Bi₄GeTe₇ (space group P3̄m1)
functional: vdW-DF3-opt2
formation energy: -0.2 eV atom⁻¹
measured: formation enthalpy -231.7 kJ/mol (powder, 298 K, EMF of concentration cells)

TaNi₃ (space group P2₁/m)
functional: PET-OMat (a learned potential that was trained on PBE), at its own relaxed structure and not DFT's
formation energy: -0.4 eV atom⁻¹